Simulation summary

Task: estimate the DFT-PBE result for europium(II) carbonate (EuCO3) (R3m) (at 12 GPa) (remark: doubtful: the gap is so narrow that the bands may be crossed or inverted).
Answer: calculated band-gap energy 0.1 eV

Task: estimate the HSEsol result for NbAlLu4O10 (Cc) (-3.6% biaxial strain in the (100) plane).
Answer: calculated minimum direct band gap 4.973 eV

Task: estimate the DFT-PBE result for Ca10As5ClBr4 (R-3m).
Answer: ΔHf -1.6 eV/atom

Q: What does DFT (r2SCAN) give for NbTaV2O8 (Immm) (no spin)?
A: The calculated band-gap energy is 0.0 eV.

Q: What does DFT-PBE give for diamond cubic tin?
A: The density of states N(E) averaged over approximately EF ± 0.2 eV is 0.077 states/eV per atom, the arithmetic mean of the Voigt and Reuss shear moduli is 21.03 GPa, the polycrystalline Young's modulus (Hill) is 52.96 GPa, the elastic stiffness c11 is 56.35 GPa, the elastic stiffness c12 is 26.81 GPa and the elastic stiffness c44 is 26.64 GPa.
When it is measured, the C11 is 69 GPa (gray tin, 300 K), the C12 is 29 GPa (diamond) and the C44 is 36.2 GPa (inelastic neutron scattering). When Sn (I41/amd) is measured, the shear modulus is 18 GPa and the Young's modulus is 55 GPa (polycrystal, rolled).

Q: What does DFT-PBE give for calcium nitride fluoride (Ca2NF) (P-3m1)?
A: The ΔHf is -1.9 eV/atom.

Q: What does r2SCAN0 give for B3Al2Sb5 (I-4m2)?
A: The calculated band-gap energy is 1.4 eV.

Q: What does SevenNet-l3i5 (machine-learned potential) give for an atomically thin sheet of cobalt dibromide (CoBr2) (-1.5% biaxial strain in its plane)?
A: The E_strain is 3.165 meV atom⁻¹ and the average in-plane stress σ2D (+ tensile, − compressive) is -0.866 N/m.

Task: estimate the MACE-MPA-0 (machine-learned potential) result for SrCrSi2 (I4/mmm) (at 4 GPa).
Answer: average volume per atom 19 Å³/atom

Q: What does revPBE give for ZnCu2Ni (P4/mmm)?
A: The average volume per atom is 12 Å³/atom.
In the lab, ZnCu2Ni (P4/mmm) shows a volume of 12.01 Å³/atom (diffraction).

Task: estimate the DFT-PBEsol result for Pb6S3Se2Te (P2/m).
Answer: ΔHf -0.5 eV/atom

Task: estimate the DFT (LDA) result for tellurium (Te) (C2/m) (remark: doubtful: it includes the strain energy of another functional's geometry).
Answer: E − E(P3121) 18.20 meV atom⁻¹

Q: What does SevenNet-0 (machine-learned potential) give for Co12TaNb3 (R-3m)?
A: The ΔHf is -0.2 eV/atom.

Q: What does DFT-PBEsol give for AgCuIn2Se4 (C2)?
A: The average volume per atom is 26 Å³/atom.

Q: What does DFT (LDA) give for Zr2PbBaO6 (Pmm2) (-1.5% biaxial strain in the (001) plane)?
A: The lattice parameter a is 4.067 Å, the b is 8.127 Å, the length of lattice vector c is 4.221 Å, the density is 7.414 g/cm3, the average nearest-neighbor distance ⟨dNN⟩ is 2.144 Å and the minimum first-shell coordination distance d_min of O is 1.992 Å.

Task: estimate the PBE+D3 result for LiBaGaP2 (I-4m2) (+2% uniaxial strain along [001]).
Answer: directional harmonic mean hole mass ⟨1/mh*⟩⁻¹ 0.247 mₑ, E_strain 2.087 meV atom⁻¹ and σ_uniaxial (tensile > 0) 1.634 GPa

Task: estimate the DFT-PBEsol result for zinc-blende iron mononitride (F-43m) (-1.2% biaxial strain in the (001) plane).
Answer: lowest zone-center optical phonon frequency (negative if imaginary) 662.1 cm^-1

Q: What does HSE06@PBE give for Cd2ZnTe3 (I-4m2)?
A: The calculated band-gap energy is 1.6 eV.

Task: estimate the MS2 result for TaTiBa2O6 (P4/mmm).
Answer: density of states N(E) averaged over approximately EF ± 0.2 eV 0.233 states/eV per atom

Task: estimate the DFT-PBEsol result for In3P2As (P3m1).
Answer: average volume per atom 26 Å³/atom

Task: estimate the DFT-PBE result for hafnium dioxide (HfO2) (P4_2/nmc) (remark: doubtful: it includes the strain energy of another functional's geometry).
Answer: E − E(P21/c) 60.08 meV atom⁻¹

Task: estimate the Stillinger-Weber (force field) result for Zn5CdS6 (P3m1) (-1.5% biaxial strain in the (0001) plane).
Answer: average volume per atom 20 Å³/atom

Task: estimate the RPBE result for NbP (P-6m2).
Answer: density of states N(E) averaged over approximately EF ± 0.2 eV 0.251 states/eV per atom and mean magnitude of the group velocity on the Fermi surface 3.174 10⁵ m/s

Q: What does DFT (r2SCAN) give for CuCo7Ta4 (C2/m) (remark: doubtful: it includes the strain energy of another functional's geometry)?
A: The ΔHf is 0.0 eV/atom.

Task: estimate the DFT-PBE result for Cr3Zr7Dy3As3 (P-62m).
Answer: lattice parameter a 8.223 Å and length of lattice vector c 5.829 Å

Q: What does PET-OMat-S (machine-learned potential) give for AlGa4P4As (Imm2) (+1.6% biaxial strain in the (001) plane)?
A: The E_strain is 4.060 meV atom⁻¹ and the average in-plane stress (tensile positive) is 1.858 GPa.

Q: What does PET-MAD-S 1.6 (machine-learned potential) give for Na3AsP2H18 (P-3m1)?
A: The average volume per atom is 9 Å³/atom.

Q: What does DFT-PBE give for Cu2NbN2Br (P-6m2)?
A: The density of states N(E) averaged over approximately EF ± 0.2 eV is 0.710 states/eV per atom.

Task: estimate the DFT-PBE result for AlPtMo3Nb3 (R3) (+1% uniaxial strain along [0001]).
Answer: calculated band-gap energy 0.0 eV

Q: What does DFT-PBEsol give for Ru3Co (P-6m2)?
A: The lattice parameter a is 2.660 Å, the length of lattice vector c is 8.279 Å, the density is 11.86 g/cm3, the average nearest-neighbor distance ⟨dNN⟩ is 2.559 Å, the minimum first-shell coordination distance d_min of Co is 2.542 Å and the maximum distance from Co to its first-shell neighbors is 2.660 Å.

Q: What does r2SCAN+rVV10 give for W2NbCrN4 (P3m1) (remark: doubtful: it includes the strain energy of another functional's geometry)?
A: The ΔHf is -0.6 eV/atom.

Q: What does DFT-PBEsol give for GaAlIn4Y4N10 (Pm)?
A: The average distance from the Y site to its 6 nearest neighbors is 2.356 Å.